Task: estimate the DFT (LDA) result for tetragonal CuInO₂ [#99].
Answer: V/N 11.4 Å^3/atom
In experiments on CuInO2 (R-3m), the volume is 13.60 Å³/atom (diffraction).

Q: What does DFT-PBEsol give for tetragonal ordered Al₀.₇₅In₀.₂₅ [#139] (under biaxial strain of -1% in the (001) plane)?
A: The DOS within ~0.2 eV of EF is 0.445 states/eV per atom and the average electron speed at the Fermi level is 14.26 10⁵ m/s.

Task: estimate the AM05 result for FeCl2 [P42/mnm] (remark: not the ground state).
Answer: DOS within ~0.2 eV of EF 1.163 states/eV per atom, spin polarization ratio near the Fermi energy -100 % and largest local magnetic moment (spin contribution) 3.563 Bohr magnetons
When FeCl2 (hexagonal, R-3m) is measured, the ordered moment is 4.4 μB (for Fe, neutron diffraction).

Task: estimate the vdW-DF2 result for rhombohedral CGe₄PbSi₄ [#160] (pressurized to 3 GPa).
Answer: V/N 22.4 Å^3/atom